DFT results

Task: estimate the BLYP result for NdAlGe (I4₁md, #109).
Answer: cell volume per atom 23.6 Å³/atom

Experiment gives PbBiO2Cl (Cmcm) an optical gap of 2.45 eV (at an unstated temperature, by diffuse reflectance, on a powder).
Task: estimate the PBE0 result for perite (PbBiO₂Cl) (geometry optimized with r2SCAN).
Answer: calculated minimum direct band gap 3.78 eV